MACE-MPA-0+D3(BJ) (machine-learned potential) predicts that CO$_{2}$ (R$\bar{3}$m, no. 166) (remark: without LO-TO splitting) has a maximum zone-center phonon frequency (no LO-TO splitting) of 2330 1/cm. When CO2 (alpha-CO2 (cubic), Pa-3) is measured, the highest zone-centre phonon is 2344 cm⁻¹ (film, 65 K, infrared transmission spectroscopy).

DFT (r2SCAN) predicts that ordered Ga$_{0.5}$Al$_{0.5}$N (Pmmn, no. 59) (+4.5% shear deformation between [010] and [001]) (remark: without LO-TO splitting) has a maximum zone-center phonon frequency (no LO-TO splitting) of 705 1/cm.

DFT (r2SCAN) predicts that cesium molybdenum fluoride (Cs$_{2}$MoF$_{5}$) (P4/mmm, no. 123) (-1.5% (001) biaxial strain) (remark: not the ground state; without LO-TO splitting) has a maximum zone-center phonon frequency (no LO-TO splitting) of 507 1/cm.

hybrid DFT (HSE06) gives CaIrRuSn$_{2}$ intermetallic (I$\bar{4}$m2, no. 119) (remark: without LO-TO splitting) a maximum zone-center phonon frequency (no LO-TO splitting) of 246 1/cm.

DFT (r2SCAN) predicts that InAl$_{2}$B$_{2}$N$_{5}$ (Imm2, no. 44) (uniaxially strained by +3% along [001]) (remark: without LO-TO splitting) has a maximum zone-center phonon frequency (no LO-TO splitting) of 936 1/cm.

DFT (PBEsol) predicts that HfZrMo2Si2 (I4mm) (remark: without LO-TO splitting) has a maximum zone-center phonon frequency (no LO-TO splitting) of 361 1/cm.

DFT (LDA) predicts that hexagonal GeSb$_{4}$Te$_{7}$ (P$\bar{3}$m1, no. 164) (uniaxially strained by +2.4% along [1$\bar{1}$00], zero transverse strain) (remark: without LO-TO splitting) has a maximum zone-center phonon frequency (no LO-TO splitting) of 167 1/cm.

hybrid DFT (HSE06) predicts that zinc platinum arsenide (ZnPtAs) (F$\bar{4}$3m, no. 216) (in the MgPtAs lattice) (remark: without LO-TO splitting) has a maximum zone-center phonon frequency (no LO-TO splitting) of 144 1/cm.